Calculated properties

Within r2SCAN, BeZnHg3Te5 (Pm, #6) (under biaxial strain of -1% in the (001) plane) is found to have a volume per atom of 31.0 Å^3/atom.
Within CHGNet 0.3.0 (machine-learned potential), Cr3Si-type Mo3Al (under biaxial strain of +0.75% in the (111) plane) is found to have a volume per atom of 15.6 Å^3/atom.
Within PET-OMat-S (machine-learned potential), CuRuNb2 (P4/mmm, #123) is found to have a volume per atom of 15.7 Å^3/atom.
Within r2SCAN, SrFeN2 (Cmce, #64) is found to have a volume per atom of 13.9 Å^3/atom.
Cs2Li2NiPdSe4 (Pmm2, #25) was studied in PBEsol, where its volume per atom equals 28.3 Å^3/atom.
Within r2SCAN, ordered Cd0.5Hg0.5S (R3m, #160) (under biaxial strain of -0.75% in the (10-10) plane) is found to have a volume per atom of 25.5 Å^3/atom.
Within r2SCAN, Pd4Ag (R-3m, #166) (+1% uniaxial strain parallel to [11-20]) is found to have a volume per atom of 15.4 Å^3/atom.
Within r2SCAN, SrCu2GeS4 (I-42m, #121) is found to have a volume per atom of 20.4 Å^3/atom. When SrCu2GeS4 (P32) is measured, the volume is 20.81 Å³/atom (diffraction).
Sr2TaNbN2O4 (P4cc, #103) (under 5 GPa pressure) was studied in HSE06, where its volume per atom equals 12.8 Å^3/atom.
BaCa3Se4 (Imma) was studied in r2SCAN, where its volume per atom equals 29.2 Å^3/atom.
Ba3Sr5Mg (Imm2, #44) was studied in r2SCAN, where its volume per atom equals 53.7 Å^3/atom.
Co3Pt5 (Cmmm) (no spin) was studied in PBEsol, where its volume per atom equals 13.2 Å^3/atom.